{"formula": "HfPtSi2", "sg": "Pmn2_1", "xc": "PET-OMat-S (machine-learned potential)", "remark": "without LO-TO splitting", "highest-frequency Γ mode without LO–TO splitting [1/cm]": 346}
{"formula": "AsBi2S2", "sg": "C2/m", "case": "Sb_Bi (3-fold site), x_Sb = 12.5%", "xc": "HSE06", "a-axis lattice constant [angstrom]": 10.94, "cell parameter along the b axis [angstrom]": 4.045, "length of lattice vector c [angstrom]": 12.87, "⟨d_NN⟩ (dopant site, 3-fold coordination) [angstrom]": 2.621, "relative change in volume per atom [%]": -0.505}
{"formula": "Zr2TiNbN4", "sg": "P4mm", "case": "(110) surface, 11.1 Å film", "xc": "HSE06", "N(E) within ~0.2 eV of E_F [states/eV per atom]": 0.294}
{"formula": "AgCNO", "sg": "P2_1/m", "xc": "r2SCAN+rVV10", "a-axis lattice constant [angstrom]": 3.275, "cell parameter along the b axis [angstrom]": 6.111, "length of lattice vector c [angstrom]": 5.608, "experiment": "a = 5.474, b = 6.378, c = 3.417 Å (neutron powder diffraction, on the paper's own axes)"}
{"formula": "KLiS", "sg": "P6_3/mmc", "case": "Bi_S, 1 of 8 replaced", "xc": "r2SCAN", "a-axis lattice constant [angstrom]": 4.266, "length of lattice vector c [angstrom]": 9.257, "⟨d_NN⟩ (dopant site, 3-fold coordination) [angstrom]": 2.769, "relative change in volume per atom [%]": 6.977}
{"formula": "C2NTi6", "sg": "P4_2/mnm", "case": "(100)-oriented surface, 9.9 Å thin film", "xc": "HSE06", "work function φ [eV]": 2.89}
{"formula": "Ge2NpRh2", "sg": "I4/mmm", "xc": "PBEsol", "net spin moment [μ_B/atom]": 0.83}
{"formula": "LiInPb2O6", "sg": "R3", "case": "Sn substituting for In, 1 in 4", "xc": "SCAN+rVV10", "remark": "doubtful: it includes the strain energy of another functional's geometry", "ΔE_sub [eV]": -0.63}
{"formula": "tetragonal SrTiO3", "sg": "I4/mcm", "case": "Pb substituting for Ti, 1 in 8", "xc": "r2SCAN", "ΔE_sub [eV]": 8.43}
{"formula": "RbAg3Se2", "sg": "C2/m", "case": "(110) surface, 8.3 Å film", "xc": "HSE06", "surface energy γ [J/m2]": 0.23}
{"formula": "MgHg4Se5", "sg": "I-4m2", "xc": "HSE06", "theoretical minimum vertical band gap [eV]": 0.422}
{"formula": "CdCl6InTi", "sg": "P312", "xc": "LDA", "highest spin moment of any atom [Bohr magnetons]": 0.845}
{"formula": "Se2Te2TiZr", "sg": "Pm", "case": "sheet, number of layers: 1", "xc": "LDA", "remark": "doubtful: it includes the strain energy of another functional's geometry", "ΔE_f [eV/atom]": -0.96}
{"formula": "HgSe2Te2Zn3", "sg": "P3m1", "case": "P_Se (next to 4 Zn), 1 of 8 replaced", "xc": "MACE-MPA-0 (machine-learned potential)", "ΔE_sub [eV]": 1.16}
{"formula": "YRhPtSi2", "sg": "Cmme", "case": "Ca substituting for Y, 1 in 6", "xc": "r2SCAN+SOC", "N(E) within ~0.4 eV of E_F [states/eV per atom]": 0.317}
{"formula": "Al4IrNi2Rh", "sg": "P4/mmm", "xc": "PBEsol", "a-axis lattice constant [angstrom]": 2.937, "length of lattice vector c [angstrom]": 11.62}
{"formula": "Al2Ba3Ge4", "sg": "C2/m", "case": "(010)-oriented surface, 4.3 Å thin film", "xc": "PBEsol", "remark": "doubtful", "work function φ [eV]": 2.69}
{"formula": "AlGaIn2Te4", "sg": "C2", "case": "(100)-oriented surface, 7.0 Å thin film", "xc": "HSE06", "VBM depth below vacuum [eV]": 5.55}
{"formula": "MgPdGa", "sg": "P-62m", "case": "(10-10) surface, 21.3 Å film", "xc": "LDA", "remark": "doubtful: it includes the strain energy of another functional's geometry", "surface energy γ [J/m2]": 1.27}
{"formula": "ThCo2P2", "sg": "P4/nmm", "case": "(100) surface, 8.0 Å film", "xc": "r2SCAN", "theoretical E_g [eV]": 0.00}
{"formula": "double perovskite AgAuCl6Cs2", "sg": "I4/mmm", "xc": "r2SCAN0", "theoretical ε(lowest unoccupied) − ε(highest occupied) [eV]": 2.302}
{"formula": "B2Co9Ge4", "sg": "I-42m", "case": "H_i×, 30-atom simulation cell", "xc": "r2SCAN+rVV10", "N(E) within ~0.4 eV of E_F [states/eV per atom]": 0.481, "spin polarization P close to the Fermi level [%]": -24.58, "cell spin magnetic moment [Bohr magnetons]": 13.93, "highest spin moment of any atom [Bohr magnetons]": 0.992}
{"formula": "AlIrTa", "sg": "P-62m", "case": "(10-10)-oriented surface, 6.4 Å thin film", "xc": "HSE06", "N(E) within ~0.2 eV of E_F [states/eV per atom]": 0.532}
{"formula": "Au6GaMg5", "sg": "Immm", "xc": "MACE-MPA-0 (machine-learned potential)", "volume [Å³ per atom]": 17.8}
{"formula": "C2SiZr4", "sg": "P2_1/m", "case": "C_i×, 28-atom simulation cell", "xc": "r2SCAN+SOC", "N(E) within ~0.4 eV of E_F [states/eV per atom]": 0.415}
{"formula": "Ba3Hf2InO9", "sg": "P-3m1", "case": "Ca_Ba (site 1 of 2), 1 of 6 replaced", "xc": "r2SCAN", "a-axis lattice constant [angstrom]": 5.903, "length of lattice vector c [angstrom]": 7.264, "relative change in volume per atom [%]": -1.795}
{"formula": "Ag4AuIn", "case": "(100) film, thickness ≈ 13 Å, indices referred to the ordered cell, Ni substituted for the outermost Ag", "xc": "HSE06", "work function φ [eV]": 4.66}
{"formula": "RuRhCo", "sg": "I4mm", "case": "(100) surface, 9.2 Å film", "xc": "HSE06", "theoretical E_g [eV]": 0.00}
{"formula": "Cd2Ho", "sg": "P6/mmm", "xc": "r2SCAN", "N(E) within ~0.2 eV of E_F [states/eV per atom]": 1.746, "mean magnitude of the group velocity on the Fermi surface [10⁵ m/s]": 2.027, "spin polarization P close to the Fermi level [%]": -64.76, "highest spin moment of any atom [Bohr magnetons]": 3.801}
{"formula": "GeNbRu", "sg": "P-6m2", "case": "Ru_Ge×, 36-atom simulation cell", "xc": "r2SCAN", "N(E) within ~0.4 eV of E_F [states/eV per atom]": 0.611}
{"formula": "Ga2Sr5", "sg": "C2/c", "case": "(001)-oriented surface, 12.1 Å thin film", "xc": "r2SCAN", "N(E) within ~0.2 eV of E_F [states/eV per atom]": 1.091}
{"formula": "AlMg5Pt6", "sg": "Immm", "xc": "PBEsol", "remark": "without LO-TO splitting", "highest-frequency Γ mode without LO–TO splitting [1/cm]": 349}